## hexagonal InS (P-6m2)
HSE06@PBE results
calculated direct gap Eg,dir: 1.447 eV
lab value: InS (β, orthorhombic): smallest direct gap = 2.58 eV

## tetragonal BaSrZr2O6 (P4/mmm)
PBE0@PBE results
calculated direct gap Eg,dir: 5.911 eV

## trigonal LuAgZnP2 (P3m1)
HSE06@PBE results
calculated direct gap Eg,dir: 1.575 eV

## monoclinic Ga3Al4PAs6 (Cm), under biaxial strain of +1% in the (100) plane
HSE06@PBE results
calculated direct gap Eg,dir: 1.726 eV

## Ga3AlO6 (R3)
LDA results
calculated direct gap Eg,dir: 3.479 eV
lab value: Al0.5Ga1.5O3 (alloy, monoclinic beta, C2/m): band gap = 5.15 eV (film, XPS energy loss onset)

## rhombohedral Zn2SnSiO6 (R3), (0001)-plane biaxial strain: +2.4%, cell clamped out of plane
PBE+SOC results
calculated direct gap Eg,dir: 2.183 eV

## Sc3InAlN5 (I4mm)
PBE results
calculated direct gap Eg,dir: 0.369 eV

## ordered MoS0.5Se1.5, sheet
PBE results
calculated direct gap Eg,dir: 1.475 eV

## tetragonal SnWO5 (I4mm)
HSE06 results
calculated direct gap Eg,dir: 3.737 eV

## CaCl2-type CaBr2 (Pnnm), +2.4% biaxial strain in the (100) plane
GW (G0W0 from PBE) results
calculated direct gap Eg,dir: 6.654 eV

## CdH2O2 (P-3m1)
GW (G0W0 from PBE) results
calculated direct gap Eg,dir: 3.886 eV

## monoclinic SnPtS4 (P2/m), under biaxial strain of -2% in the (001) plane
HSE06@PBE results
calculated direct gap Eg,dir: 1.554 eV

## rhombohedral ordered AlAs0.5Sb0.5 (R3m), under biaxial strain of -0.5% in the (0001) plane
HSE06@PBE results
calculated direct gap Eg,dir: 1.109 eV

## orthorhombic ordered In0.25Sc0.75N (Pmn21), cell parameters taken from InGa3N4
PBE results
calculated direct gap Eg,dir: 3.213 eV

## tetragonal Pb3SnTe4 (P4/mmm), under biaxial strain of +2.4% in the (001) plane
AM05 results
calculated direct gap Eg,dir: 0.451 eV

## Ta2O5 (I4/mmm)
HSE06@PBE results
calculated direct gap Eg,dir: 3.475 eV
lab value: Ta2O5 (Amm2): band gap = 4.0 eV (powder, diffuse reflectance)

## rhombohedral ordered RuSn0.25Si0.75 (R3)
PBE results
remark: doubtful: the gap is so narrow that the bands may be crossed or inverted
calculated direct gap Eg,dir: 0.149 eV

## Li2LuInO4 (I-4m2)
HSEsol results
calculated direct gap Eg,dir: 4.373 eV

## 3R-MoSSe (R3m), +3% [11-20] uniaxial strain
HSE06@PBE results
calculated direct gap Eg,dir: 1.994 eV

## tetragonal WO3 (P4/nmm)
r²SCAN+rVV10 results
calculated direct gap Eg,dir: 0.920 eV
lab value: WO3 (P21/c): smallest direct gap = 3.5 eV (direct optical gap, photoelectrochemical)

## LiHTa2O6 (R3), at 1.5 GPa
HSE06 results
calculated direct gap Eg,dir: 5.147 eV

## Ge5SiN8 (R-3m)
PW91 results
calculated direct gap Eg,dir: 2.113 eV

## monoclinic YInSc2Al2N6 (C2)
HSE03 results
calculated direct gap Eg,dir: 2.968 eV

## rhombohedral AsSbSTe2 (R3m), 1 GPa
LDA (VWN) results
calculated direct gap Eg,dir: 0.270 eV